Computed values

PBEsol run on Ti3Nb3Ir2 (space group Pmm2, No. 25) finished: average volume per atom = 16 Å³ per atom
PBEsol run on Al4NP2As (space group P-4m2, No. 115) finished: average volume per atom = 18 Å³ per atom
vdW-DF-cx run on MoRu2Ni (space group P-6m2, No. 187), at 4.5 gigapascals finished: average volume per atom = 13 Å³ per atom
MACE-MPA-0 (machine-learned potential) run on LaCuAl2Ga (space group I4mm, No. 107) finished: average volume per atom = 20 Å³ per atom
r2SCAN run on Mg2CdZnO4 (space group R3m, No. 160), ε_[0001] = +2%, uniaxial finished: average volume per atom = 10 Å³ per atom
PET-MAD-S 1.6 (machine-learned potential) run on PtAuCuIn (space group F222, No. 22) finished: average volume per atom = 16 Å³ per atom
PET-OMAD-S (machine-learned potential) run on sperrylite (platinum diarsenide) finished: average volume per atom = 18 Å³ per atom [observed: volume = 17.70 Å³/atom (diffraction)]
AM05 run on TiSn3O8 (space group C222, No. 21) finished: average volume per atom = 14 Å³ per atom